Computed values

linnaeite (Co3S4)
functional: optB86b-vdW
a-axis lattice constant: 9.246 angstrom
lab value: a = 9.401 Å (linnaeite, spinel type, 298 K, X-ray diffraction)

rock-salt RbF in Fm-3m
functional: HSEsol
E_f: -2.75 eV per atom
lab value: formation enthalpy = -557.7 kJ/mol (B1, 298.15 K)

hydrophilite (CaCl2)
functional: BEEF-vdW
E_f: -2.61 eV per atom
lab value: formation enthalpy = -795 kJ/mol (standard enthalpy, from Born-Haber cycle data)

Eu3Fe5O12 in Ia-3d
functional: r2SCAN0
K0: 171 GPa
lab value: bulk modulus = 155 GPa (garnet, single crystal, 298 K, from single-crystal stiffnesses)

RuGa2 in Fddd
functional: HSE06+D3
calculated direct band gap: 1.61 eV

AlB2-type TiB2
functional: B3LYP
K0: 258 GPa
lab value: bulk modulus = 260 GPa (powder, high-pressure X-ray diffraction)

xenotime YPO4 in I41/amd, on the r2SCAN structure
functional: G0W0@r2SCAN, plus r2SCAN's shift by spin-orbit coupling
calculated direct band gap: 9.29 eV
lab value: band gap = 8.1 eV

Ba3NiTa2O9 in P-3m1
functional: HSEsol
remark: of the electrons alone, at long wavelengths
refraction index: 2.10
optical birefringence: 0.0123

YAlO3 in Pnma
functional: B3LYP
remark: of the electrons alone, at long wavelengths
refraction index: 1.92
optical birefringence: 0.0265
lab value: refractive index = 1.95, size of the birefringence = 0.017 (single crystal, at 589 nm)

Zr5Pb3 in P63/mcm
functional: PBE
lattice parameter c: 5.875 angstrom
lab value: a = 8.529, c = 5.852 Å (diffraction)

elpasolite Cs2AgBiCl6
functional: vdW-DF2
cell volume per atom: 34.2 Å^3/atom
lab value: volume = 31.43 Å³/atom (293 K, diffraction)

2H-MoSe2
functional: BEEF-vdW
elastic constant C33: 14.3 GPa
elastic constant C44: 4.6 GPa
elastic constant C66: 58.3 GPa
lab value: C33 = 54.9 GPa (femtosecond pump-probe), C44 = 17.75 GPa (Raman spectroscopy), C66 = 71 GPa (single crystal, micro-Brillouin light scattering)

pyrite-type PtSb2 in Pa-3
functional: HSE06+D3
elastic constant C33: 290 GPa
elastic constant C44: 66.1 GPa
elastic constant C66: 66.1 GPa
lab value: C44 = 59 GPa (pyrite, single crystal, 298 K, ultrasonic pulse-echo)

Ba2ZnWO6 in Fm-3m
functional: HSE06
calculated E_gap: 4.59 eV

rock-salt LaP in Fm-3m, on the r2SCAN structure
functional: r2SCAN with independent particles and HSE06's gap, where absorption reaches 1 per μm
remark: by direct transitions alone, 0.38 eV above the indirect gap
calculated optical gap E_opt: 0.53 eV

L12 ScAl3
functional: RPBE
K0: 83 GPa
lab value: bulk modulus = 91.5 GPa (L12 ordered cubic, 298 K)

rutile MgF2 in P42/mnm
functional: PET-OMATPES (a learned potential that was trained on r2SCAN), at its own relaxed structure and not DFT's
E_f: -3.84 eV per atom
lab value: formation enthalpy = -1113 kJ/mol, or -3.845 eV/atom (298 K)

Cr3Si-type V3Ge
functional: r2SCAN+D4
aggregate shear modulus: 67.0 GPa
E_iso: 181 GPa
aggregate Poisson's ratio: 0.349
elastic constant C11: 299 GPa
elastic constant C12: 151 GPa
elastic constant C13: 151 GPa
lab value: C11 = 296.6 GPa (single crystal, 300 K, ultrasonic pulse technique), C12 = 113.3 GPa (A15, single crystal, 77 K)

bromellite (BeO)
functional: revPBE
cell volume per atom: 7.2 Å^3/atom
lab value: volume = 6.90 Å³/atom (diffraction)

PbCl2-type BaI2
functional: PET-MAD (a learned potential that was trained on r2SCAN), at its own relaxed structure and not DFT's
E_f: -2.12 eV per atom
lab value: formation enthalpy = -602 kJ/mol (298 K)

NaI in Fm-3m
functional: r2SCAN+rVV10
E_f: -1.47 eV per atom
lab value: formation enthalpy = -287.9 kJ/mol, or -1.492 eV/atom (rock salt (B1), 298 K)

rock-salt ThN
functional: r2SCAN+rVV10
atomization energy per atom: 7.37 eV per atom
lab value: cohesive energy = 1426 kJ/mol (heats of formation)

tetragonal Zn3P2
functional: r2SCANh
a-axis lattice constant: 8.039 angstrom
lattice parameter c: 11.328 angstrom
lab value: a = 8.12, c = 11.47 Å (D5_9 type)

orthorhombic WTe2
functional: LAK
remark: the same as without the splitting, since it is a metal in LAK
maximum Gamma-point phonon wavenumber with the LO-TO correction: 235 cm⁻¹